Calculations on Hf4AgC2S in P-6m2 with PBEsol yield a volume of 15.4 Å^3/atom.
Calculations on ordered CaHf0.5Zr0.5Sb0.5P1.5 in Pm (-0.5% isotropic strain within the (001) plane) with PET-MAD-S 1.6 (machine-learned potential) yield a volume of 22.6 Å^3/atom.
Calculations on PbAlRe in I4mm with r2SCAN yield a volume of 17.6 Å^3/atom.
Calculations on 211 MAX phase AlTa2C (-1.2% isotropic strain within the (10-10) plane) with r2SCAN yield a volume of 14.0 Å^3/atom.
Calculations on AlN in Fm-3m (+0.8% uniaxial strain along [111]) with LDA yield a volume of 8.2 Å^3/atom. As measured, unstrained AlN (P63mc) has a volume of 10.43 Å³/atom (diffraction).
With HSE06, we obtain for PdPtFe2 in Cmmm a volume of 14.2 Å^3/atom.
Calculations on CuIn3Sb2S2 in P-4m2 with LDA yield a volume of 26.6 Å^3/atom.
With SevenNet-0 (machine-learned potential), we obtain for ordered HgSe0.8Te0.2 in R3m (uniaxially strained by +1.2% along [0001]) a volume of 32.1 Å^3/atom.
Calculations on Cu4KS3 in P4/mmm with PET-OMat-S (machine-learned potential) yield a volume of 17.6 Å^3/atom.
With HSE06, we obtain for Zn2HfSi in P4/mmm a volume of 15.7 Å^3/atom.
With PBEsol, we obtain for TaRh2 in P63/mmc a volume of 14.9 Å^3/atom.
With PBEsol, we obtain for Nb2VCN2 in I4/mmm a volume of 10.1 Å^3/atom.
With HSE06, we obtain for Ti2CSi in P6_3/mmc (+0.5% isotropic strain within the (0001) plane) a volume of 12.8 Å^3/atom.
Calculations on Pt2HfS5Se in P3m1 with rev-vdW-DF2 yield a volume of 20.4 Å^3/atom.
With PBEsol, we obtain for Al4Pd2Ir in Cmmm a volume of 15.1 Å^3/atom.
Calculations on Bi2O2Se in I4/mmm (-1.5% isotropic strain within the (110) plane) with SCAN+rVV10 yield a volume of 18.0 Å^3/atom. When unstrained Bi2O2Se (I4/mmm) is measured, the volume is 18.49 Å³/atom (diffraction).
Calculations on H2AlCl5 in P1 with r2SCAN+D3(BJ) yield a volume of 23.1 Å^3/atom.
Calculations on SnTiCu2O6 in Pmm2 with rVV10 (remark: not the ground state) yield a volume of 12.4 Å^3/atom.
Calculations on Ni4CaSiP2 in P4/mmm with MS-B86bl yield a volume of 13.5 Å^3/atom.
Calculations on SnGeSi4 in P3m1 with PBEsol yield a volume of 22.6 Å^3/atom.
Calculations on hexagonal close-packed Lu with MS2 yield a volume of 28.1 Å^3/atom. In the lab, Lu (P63/mmc) shows a volume of 29.50 Å³/atom (diffraction).
Calculations on Al3PtWTi in Amm2 with PBEsol yield a volume of 14.9 Å^3/atom.
With r2SCAN, we obtain for ordered GaAs0.25P0.75 in P-43m a volume of 20.8 Å^3/atom.
Calculations on CaIr2O6 in P-31m with MACE-MPA-0 (machine-learned potential) yield a volume of 13.6 Å^3/atom.
With CHGNet 0.3.0 (machine-learned potential), we obtain for Ag5Sr in P6/mmm (+1.5% isotropic strain within the (11-20) plane) a volume of 22.7 Å^3/atom. In the lab, unstrained Ag5Sr (P6/mmm) shows a volume of 21.29 Å³/atom (diffraction).
Calculations on AuCo2Fe2Ti in Imm2 with PBEsol (remark: doubtful) yield a volume of 12.3 Å^3/atom.
With r2SCAN, we obtain for ordered Cs1.5K0.5Mo0.5W0.5O4 in P3m1 a volume of 21.9 Å^3/atom.
Calculations on L12 Pt3Zr with HSE06 yield a volume of 16.1 Å^3/atom. In experiments on it, the volume is 15.88 Å³/atom (diffraction).
Calculations on MgRuGa in Pmmm with r2SCAN yield a volume of 18.0 Å^3/atom.
Calculations on RbK2CuSe2 in I4/mmm with SCAN+rVV10 yield a volume of 37.1 Å^3/atom.
With mBEEF, we obtain for SnTiHfBa3O9 in P3m1 a volume of 13.8 Å^3/atom.
Calculations on ordered SnS0.2Se0.6Te0.2 in R3m with LDA yield a volume of 26.1 Å^3/atom.